First-principles data

Li2PdBi (F-43m) / DFT (PBE) / ΔE$_{f}$ -0.52 eV/atom
gallium(III) chloride (GaCl$_{3}$) (#12) / rev-vdW-DF2 / volume per atom 29.1 A^3/atom; vs measured: volume 29.31 Å³/atom (diffraction)
TlHgF$_{3}$ (#161), NM calculation / r2SCAN+rVV10 / density 9.88 g/cm3 / E$_{coh}$ per atom 2.91 eV/atom
Cr$_{4}$CoAs$_{4}$ (#87) / DFT (PBEsol) (remark: the magnetic order is undecided) / max. atomic moment 0.33 Bohr magnetons / μ$_{0M}$ 0.07 T / magnitude of the spin polarisation P at the Fermi energy 31 % / E(lowest non-FM order) − E(FM) 1 meV per magnetic atom
BaRhP (#198) / r2SCAN+rVV10 / density 6.64 g/cm3 / energy above the lowest-energy combination of other phases -136 meV atom⁻¹ / E$_{coh}$ per atom 5.00 eV/atom / N(E$_{F}$) 0.27 per eV per atom
AlPO4 (P63mc) / DFT (PBE) / ΔE$_{f}$ -2.61 eV/atom; vs measured: AlPO4 (phase not stated): formation enthalpy -1733.8 kJ/mol (single crystal, 298 K)
Heusler Rh2MnSn (Fm-3m) / DFT (r2SCAN) / μ$_{0M}$ 0.96 T / magnitude of the spin polarisation P at the Fermi energy 64 % / E(lowest non-FM order) − E(FM) 60 meV per magnetic atom; vs measured: saturation moment per atom 0.775 μB (Heusler, 5 K)
MnPtAs (#129) / DFT (PBE) / calculated bandgap 0.00 eV
ScUO$_{4}$ (#15) / DFT (r2SCAN) / magnetic moment 0.17 Bohr magnetons per atom
lanthanum nickel manganese oxide (La$_{2}$NiMnO$_{6}$) (#87) / DFT (PBE) / max. atomic moment 2.55 Bohr magnetons / μ$_{0M}$ 0.50 T / E(lowest non-FM order) − E(FM) 20 meV per magnetic atom; vs measured: La2NiMnO6 (P21/c): saturation moment per atom 0.424 μB (polycrystal, magnetisation at 5 K and 5 T); La2NiMnO6 (double perovskite): ordered moment 3 μB (ceramic, for Mn, neutron diffraction)
LaSeBr (P21/c) / an optimally tuned hybrid (PBE-based) / tuned short-range Fock exchange fraction α 33.6 % / Wannier function spread (tuning orbital) 2.78 Å²
Fe$_{2}$ZrO$_{3}$F$_{4}$ (#53) / DFT (PBE) / density 2.82 g/cm3 / energy above the lowest-energy combination of other phases 200 meV atom⁻¹ / E$_{coh}$ per atom 5.29 eV/atom / N(E$_{F}$) 0.31 per eV per atom